First-principles data

* monoclinic AuH₂InO₄ [Pm, monoclinic]: PBE cell volume per atom 10 Å³/atom
* TaN [P-62m], -1.6% uniaxial strain along [0001]: PBEsol cell volume per atom 11 Å³/atom; vs measured: unstrained TaN (P-62m): volume = 11.34 Å³/atom (diffraction)
* cubic O₆SnSr₂Ti [Fm-3m, cubic], at the lattice parameters of Ba₂TiSnO₆: LAK (remark: doubtful) harmonic average of the effective mass of holes over crystal directions 1.205 mₑ
* SC16 AsGa: PBEsol+D3(BJ) E_f -0.2 eV/atom; vs measured: AsGa (zincblende, F-43m): formation enthalpy = -74 kJ/mol
* vacancy-ordered double perovskite Cs₂I₆Te, +2.4% shear, axes [110] and [001]: PBE0@PBE computed lowest direct bandgap 2.814 eV
* tetragonal Al₅GaN₆ [P4/mmm, tetragonal], at the lattice parameters of Al₅InN₆: HSE06@PBE computed lowest direct bandgap 3.742 eV
* cubic K₃Sb: GW (G₀W₀@PBE) computed lowest direct bandgap 1.581 eV; vs measured: band gap = 1.4 eV (cubic, p-type photocathode)
* hexagonal LiPbSi [P6₃/mmc, hexagonal]: r2SCAN unit cell dimension a 4.961 angstrom, unit-cell parameter c 5.959 angstrom, density 6.334 g/cm³, mean distance to the closest neighbouring atom 2.903 angstrom
* trigonal ordered Cd₀.₇₅Zn₀.₂₅S [P3m1, trigonal], (0001) in-plane biaxial strain of +2.4%: Stillinger-Weber (force field) strain energy per atom 12.01 meV/atom, mean in-plane normal stress in the tension-positive convention 3.320 GPa
* monoclinic ordered Ga₀.₅Al₁.₅BAs₃ [Cm, monoclinic], (001) in-plane biaxial strain of -1.5%: HSEsol computed lowest direct bandgap 1.025 eV
* monoclinic ordered BiSbSe₁.₅S₀.₅Te [Pm, monoclinic]: HSE06 computed band-gap energy 0.9 eV
* Mg8S7Se [P3m1], -1% uniaxial strain along [1-100]: HSE06@PBE computed band-gap energy 3.5 eV
* ZrNiSn [P-62m]: r2SCAN computed band-gap energy 0.0 eV; vs measured: ZrNiSn (half-Heusler, F-43m): band gap = 0.66 eV (single crystal, ARPES)
* monoclinic ordered BiSbSe₁.₅Te₁.₅ [Cm, monoclinic]: rev-vdW-DF2 cell volume per atom 32 Å³/atom
* ThCr2Si2-type LaCo2P2 [I4/mmm]: PBE product of resistivity and electron mean free path, averaged over directions 13.28 10⁻¹⁶ Ω m², (ρλ)_ab 13.47 10⁻¹⁶ Ω m², ρ_0 × λ (∥ c) 12.93 10⁻¹⁶ Ω m²
* CaO₆Si₂Zn clinopyroxene: LDA lowest Γ-point phonon frequency excluding acoustic modes (imaginary reported as negative) 111.4 1/cm, average ε_∞ 3.303, n_∞ (orientational average) 1.817; vs measured: refractive index = 1.72 (powder, at 589 nm, middle principal value, optical microscopy)
* rhombohedral Nb₂Ru₃Ta₃ [R-3m, rhombohedral], 3 GPa: PW91 computed band-gap energy 0.0 eV
* cubic Cr₃Ge [Pm-3m, cubic]: PET-OMat-S (machine-learned potential) cell volume per atom 12 Å³/atom
* rhombohedral ordered Sn₀.₃₇₅Si₀.₆₂₅ [R3m, rhombohedral]: LDA (remark: doubtful: it includes the strain energy of another functional's geometry) E_f 0.2 eV/atom
* monoclinic Ge₂O₆Sn [C2, monoclinic], (010) in-plane biaxial strain of -1%: MACE-MPA-0 (machine-learned potential) strain energy per atom 0.699 meV/atom, mean in-plane normal stress in the tension-positive convention -0.726 GPa
* Pb2SSe [R-3m], -1.5% uniaxial strain along [1-100]: PBE unit cell dimension a 4.277 angstrom, unit-cell parameter c 21.30 angstrom, density 7.688 g/cm³, mean distance to the closest neighbouring atom 3.022 angstrom, minimum distance from Pb to its nearest neighbors 3.001 angstrom, longest Pb–neighbour distance in the first coordination sphere 3.093 angstrom
* tetragonal ordered Hf₀.₅Ti₀.₅S₂ [P-4m2, tetragonal]: GW (G₀W₀@PBE) computed lowest direct bandgap 1.058 eV
* tetragonal PSn₂ [I4₁/amd, tetragonal], (001) in-plane biaxial strain of +2.25%: PBEsol strain along the (001) plane normal -1.737 %
* rutile F₂Mg, (001) in-plane biaxial strain of -3.6%: PBEsol computed band-gap energy 7.1 eV; vs measured: unstrained F2Mg (P42/mnm): band gap = 12.2 eV
* monoclinic C₂La₄N₅ [C2/m, monoclinic]: PBE E_f -1.0 eV/atom
* WMoSe4, sheet: PBE ionisation energy 5.2 eV
* pre-perovskite O₃PbTi: LDA cell volume per atom 14 Å³/atom; vs measured: volume = 14.65 Å³/atom (293 K, diffraction)
* trigonal GeMgSe₂ [P3m1, trigonal]: GLLB-SC computed band-gap energy 0.9 eV
* L12 Pt3Ni [Pm-3m]: LDA (remark: doubtful) Fermi-surface average of v_F 2.877 10⁵ m/s
* trigonal C₄Si₃Ti [P3m1, trigonal]: LDA electron band mass 0.42 mₑ
* BrOV, two-dimensional crystal, biaxial strain ε_∥ = +1%: r2SCAN maximum atom-resolved spin moment 1.543 Bohr magnetons, strain energy per atom 2.028 meV/atom, mean normal membrane stress (tension positive) 1.528 N/m
* tetragonal Ba₂O₆SnTi [P4/mmm, tetragonal], (110) in-plane biaxial strain of +0.5%: PET-OMat-S (machine-learned potential) strain energy per atom 0.665 meV/atom, mean in-plane normal stress in the tension-positive convention 1.516 GPa